DFT results

| crystal | space group | theory | result | observed |
|---|---|---|---|---|
| Cs2PdSe8 | I41/acd | rVV10 | lattice constant a 15.110 Å; lattice constant c 12.939 Å | - |
| Li<sub>2</sub>GeO<sub>3</sub> | Cmc2<sub>1</sub>, #36 | r²SCAN+D4 | lattice constant a 9.551 Å; lattice constant b 5.427 Å; lattice constant c 4.836 Å | a = 9.634, b = 5.481, c = 4.843 Å (diffraction, on the paper's own axes) |
| T′-Nd<sub>2</sub>CuO<sub>4</sub> | - | rev-vdW-DF2 | lattice constant a 3.955 Å; lattice constant c 12.237 Å | a = 3.942, c = 12.165 Å (tetragonal, ceramic, 298 K, powder X-ray diffraction) |
| wolframite InNbO<sub>4</sub> | - | revTPSS | lattice constant a 4.885 Å; lattice constant b 5.809 Å; lattice constant c 5.163 Å; cell angle β 91.07 degrees | a = 4.836, b = 5.771, c = 5.144 Å (powder X-ray diffraction, on the paper's own axes) |
| Hg<sub>3</sub>AsS<sub>4</sub>Cl | P6<sub>3</sub>mc, #186 | rev-vdW-DF2 | lattice constant a 7.537 Å; lattice constant c 8.968 Å | a = 7.451, c = 9.003 Å (hexagonal) |
| Ti<sub>2</sub>Ga | P6<sub>3</sub>/mmc, #194 | B3LYP | lattice constant a 4.560 Å; lattice constant c 5.518 Å | a = 4.51, c = 5.5 Å (B8_2) |
| Nd<sub>2</sub>Ti<sub>2</sub>O<sub>7</sub> | P2<sub>1</sub>, #4 | r²SCAN0 | lattice constant a 7.634 Å; lattice constant b 5.459 Å; lattice constant c 13.019 Å; cell angle β 98.49 degrees | a = 7.67, b = 5.46, c = 12.99 Å (on the paper's own axes) |
| CsAg5Te3 | P42/mnm | AM05 | lattice constant a 14.592 Å; lattice constant c 4.519 Å | a = 14.67, c = 4.6 Å |
| Na<sub>2</sub>Ti<sub>3</sub>O<sub>7</sub> | P2<sub>1</sub>/m, #11 | BEEF-vdW | lattice constant a 8.656 Å; lattice constant b 3.815 Å; lattice constant c 9.273 Å; cell angle β 101.71 degrees | - |
| Ti<sub>5</sub>Ge<sub>3</sub> | P6<sub>3</sub>/mcm, #193 | LAK | lattice constant a 7.609 Å; lattice constant c 5.245 Å | a = 7.537, c = 5.223 Å (diffraction) |
| B1 PbSe | - | MS2 | lattice constant a 6.118 Å | a = 6.124 Å |
| RbTiO(PO4) | Pna21 | r²SCANh | lattice constant a 12.946 Å; lattice constant b 6.507 Å; lattice constant c 10.521 Å | a = 12.963, b = 6.503, c = 10.562 Å (293 K, diffraction, on the paper's own axes) |